Computed values

AuBa (Pnma) was studied in PET-MAD-S 1.6 (machine-learned potential), where its atomic volume equals 33.2 Å³/atom. Experiment gives it a volume of 32.83 Å³/atom (diffraction). Within GFN1-xTB (tight binding), HfNb9 (P4/mmm) is found to have an atomic volume of 19.9 Å³/atom. Within r2SCAN, AlIn2AsSb2 (F222) is found to have an atomic volume of 24.6 Å³/atom. CrNaTe2 (P-3m1) was studied in LDA, where its atomic volume equals 24.2 Å³/atom. Within PET-OMAD-S (machine-learned potential), Fe2P-type palladium silicide ((10-10) biaxial strain, ε = +1%) is found to have an atomic volume of 14.0 Å³/atom. In the lab, unstrained Pd2Si (P-62m) shows a volume of 13.94 Å³/atom (diffraction). TiNiSi-type PtTiGe ((001) biaxial strain, ε = -1.5%) was studied in PET-OMat-S (machine-learned potential), where its atomic volume equals 15.6 Å³/atom. Within r2SCAN+D3(BJ), NaCl-type indium monotelluride (uniaxial strain ∥ [110]: +2%) is found to have an atomic volume of 29.5 Å³/atom. In the lab, unstrained InTe (Fm-3m) shows a volume of 29.22 Å³/atom (diffraction). BiAuMg (P63/mmc) was studied in PET-OMAD-S (machine-learned potential), where its atomic volume equals 22.3 Å³/atom.